BrClLi2 (R-3m) / DFT-PBE / cell parameter a 3.772 Å / lattice constant c 18.46 Å
GeSi2 (P-3m1), biaxial ε∥ = -1.2% in (0001) ∥ {111}_cubic / DFT-PBEsol / cell parameter a 3.854 Å / lattice constant c 9.584 Å
chalcopyrite AlCuS2 / DFT-PBE / cell parameter a 5.350 Å / lattice constant c 10.57 Å; vs expt.: a = 5.323 Å
BGa5P6 (P3m1) / DFT-r2SCAN / cell parameter a 3.740 Å / lattice constant c 18.64 Å
Al3InP4 (P-43m) / DFT-PBEsol / cell parameter a 5.569 Å
CrF3 (R-3c), Ni-on-Cr substitution (Ni_Cr), 1 in every 8 substituted / DFT-PBEsol / cell parameter a 4.932 Å / lattice constant c 13.18 Å / average distance from the dopant site to its 6 nearest neighbors 1.949 Å / change in cell volume per atom -0.143 %
wurtzite AlAs, Se-on-As substitution (Se_As), 1 in every 18 substituted / DFT-PBE / cell parameter a 4.074 Å / lattice constant c 6.611 Å / average distance from the dopant site to its 4 nearest neighbors 2.575 Å / change in cell volume per atom 0.730 %
AlGaIn2N4 (I-4), Sn-on-In substitution (Sn_In) (site 2 of 2), 1 in every 8 substituted / DFT-PBEsol / cell parameter a 4.740 Å / lattice constant c 9.311 Å / average distance from the dopant site to its 4 nearest neighbors 2.120 Å / change in cell volume per atom 0.685 %
AlGaSe3 (Cm) / DFT-PBEsol / cell parameter a 16.15 Å / unit-cell parameter b 3.807 Å / lattice constant c 7.384 Å / crystallographic density Dx 5.010 g/cm3 / mean nearest-neighbour distance 2.445 Å / interaxial angle β in the conventional cell 103.1 °
N2TiZr (P2/m), O-on-N substitution (O_N) (next to 2 Ti and 4 Zr), 1 in every 16 substituted / DFT-PBEsol / cell parameter a 5.374 Å / unit-cell parameter b 3.109 Å / lattice constant c 10.31 Å / average distance from the dopant site to its 6 nearest neighbors 2.293 Å / change in cell volume per atom 0.110 %
AlN2Sc (Cm), Cd-on-Al substitution (Cd_Al), biaxial ε∥ = +1.5% in (10-10) ({211} in cubic indices), 1/9 substitution / DFT-PBEsol / cell parameter a 5.642 Å / unit-cell parameter b 3.298 Å / lattice constant c 5.776 Å / average distance from the dopant site to its 4 nearest neighbors 2.262 Å / change in cell volume per atom 1.398 %
Ga3Ir (P42/mnm) / DFT-PBEsol / cell parameter a 6.497 Å / lattice constant c 6.592 Å / crystallographic density Dx 9.582 g/cm3 / mean nearest-neighbour distance 2.446 Å / shortest interatomic distance d_min 2.445 Å; vs expt.: a = 6.462, c = 6.569 Å (powder XRD)
MnP-type PdGe (Pnma), Si substituting for Ge, 1 in 16 / DFT-PBEsol / cell parameter a 5.763 Å / unit-cell parameter b 3.514 Å / lattice constant c 6.223 Å / average distance from the dopant site to its 8 nearest neighbors 2.603 Å / change in cell volume per atom -0.485 %
cubic SrTiO3 (Pm-3m) / DFT-PBE / cell parameter a 3.937 Å; vs expt.: a = 3.9 Å (cubic perovskite, ceramic, 298 K, powder XRD)
S3Zr (P21/m), vanadium-on-Zr substitution, +2% equibiaxial strain parallel to (001), V doping level 25% / rVV10 / cell parameter a 5.290 Å / unit-cell parameter b 3.746 Å / lattice constant c 8.804 Å / average distance from the dopant site to its 8 nearest neighbors 2.577 Å / change in cell volume per atom -1.448 %
Al2BaP2 (P63/mmc) / DFT-PBE / cell parameter a 3.973 Å / lattice constant c 17.90 Å